{"formula": "SrGa4O7", "sg": "C2/c, monoclinic", "case": "+1.6% uniaxial strain along [001], other dimensions held", "xc": "r²SCAN", "remark": "without LO-TO splitting", "highest phonon wavenumber at q = 0 (without LO–TO splitting) [1/cm]": 821}
{"formula": "InN", "sg": "F-43m", "case": "at 7.5 GPa", "experiment": "InN (F-43m): highest zone-centre phonon 457 cm⁻¹ (film, Raman scattering)", "xc": "LDA", "remark": "without LO-TO splitting", "highest phonon wavenumber at q = 0 (without LO–TO splitting) [1/cm]": 505}
{"formula": "MoIr2Al", "sg": "P4/mmm, tetragonal", "xc": "LDA", "average DOS within approximately ±0.2 eV of the Fermi level [states/eV per atom]": 0.303, "⟨vF⟩ [10⁵ m/s]": 6.979}
{"formula": "silicon diselenide", "sg": "I4/mcm, tetragonal", "experiment": "SiSe2 (Ibam): density 3.65 g/cm³", "xc": "r2SCAN+D3(BJ)", "mass per unit volume [g/cm^3]": 3.423, "⟨dNN⟩ [angstrom]": 2.280, "unit cell dimension a [angstrom]": 7.820, "cell parameter along the c axis [angstrom]": 5.904, "d_min(Si–any atom) [angstrom]": 2.280}
{"formula": "Ir2CuSn", "sg": "Fm-3m, cubic", "xc": "PET-OMat-S (machine-learned potential)", "vL (polycrystal) [km/s]": 4.389, "transverse elastic wave velocity in the polycrystal [km/s]": 2.126, "θD from the mean sound velocity [K]": 286.9}
{"formula": "Au8OF6", "sg": "R-3, rhombohedral", "xc": "PBEsol", "E_form [eV/atom]": -0.24}
{"formula": "BaSrCa2S4", "sg": "Cmmm, orthorhombic", "xc": "PBEsol", "bulk modulus B0 [GPa]": 54}
{"formula": "CdY2Ag", "sg": "P4/mmm", "case": "+2.4% biaxial strain in the (001) plane", "xc": "mBEEF", "average DOS within approximately ±0.2 eV of the Fermi level [states/eV per atom]": 0.692, "⟨vF⟩ [10⁵ m/s]": 4.300, "average in-plane normal stress (+ tensile, − compressive) [GPa]": 2.298}
{"formula": "Ti4RhPd", "sg": "P4/mmm, tetragonal", "case": "-1% biaxial strain in the (001) plane", "xc": "HSE06", "average DOS within approximately ±0.2 eV of the Fermi level [states/eV per atom]": 0.421, "elastic strain energy [meV atom⁻¹]": 1.458, "average in-plane normal stress (+ tensile, − compressive) [GPa]": -1.643}
{"formula": "Ge3Si3C2", "sg": "Pmm2, orthorhombic", "case": "at 6 GPa", "xc": "rSCAN", "average DOS within approximately ±0.2 eV of the Fermi level [states/eV per atom]": 0.030}
{"formula": "PbP", "sg": "P-3m1, trigonal", "xc": "OFR2", "remark": "doubtful", "average DOS within approximately ±0.2 eV of the Fermi level [states/eV per atom]": 0.547}
{"formula": "HfSiC2", "sg": "Pmc2_1, orthorhombic", "case": "-1.2% biaxial strain in the (001) plane", "xc": "r²SCAN", "calculated VBM–CBM gap [eV]": 0.49}
{"formula": "Sc2NbB6", "sg": "P6/mmm, hexagonal", "xc": "PBEsol", "bulk modulus B0 [GPa]": 236}
{"formula": "TiNb2Ru3", "sg": "P4/mmm", "xc": "PET-OMat-S (machine-learned potential)", "remark": "without LO-TO splitting", "highest phonon wavenumber at q = 0 (without LO–TO splitting) [1/cm]": 270}
{"formula": "VSnS2Se2", "sg": "P-3m1, trigonal", "xc": "r²SCAN", "net magnetic moment μ [Bohr magnetons per atom]": 0.17}
{"formula": "ScWN3", "sg": "Ama2, orthorhombic", "case": "on the lattice of YWN3", "xc": "r2SCAN+rVV10", "calculated direct band gap [eV]": 1.319}